{"compound": "RaBaTi2Se6", "space_group": "Pmc21", "system": "spin polarisation off", "method": "HSEsol", "calculated minimum vertical gap between the valence and conduction bands [eV]": 0.42, "mass per unit volume [g/cm³]": 6.00}
{"compound": "SiO2 (silica)", "space_group": "Aea2", "method": "PBE", "magnetization M [μB per atom]": 0.00}
{"compound": "RbCu2VS4", "space_group": "Ama2", "method": "HSE06", "calculated VBM–CBM gap [eV]": 2.15, "measured": "band gap 1.45 eV (optical measurement)"}
{"compound": "Cs2Bi2MnS5", "space_group": "Pnma", "method": "r2SCAN+rVV10", "maximum spin polarization of the current over all directions [%]": 0.0, "maximum altermagnetic spin splitting [eV]": 0.00, "average altermagnetic spin splitting [eV]": 0.000, "energy gain of the most stable altermagnetic configuration over the lowest non-altermagnetic one [meV per magnetic atom]": -56.8}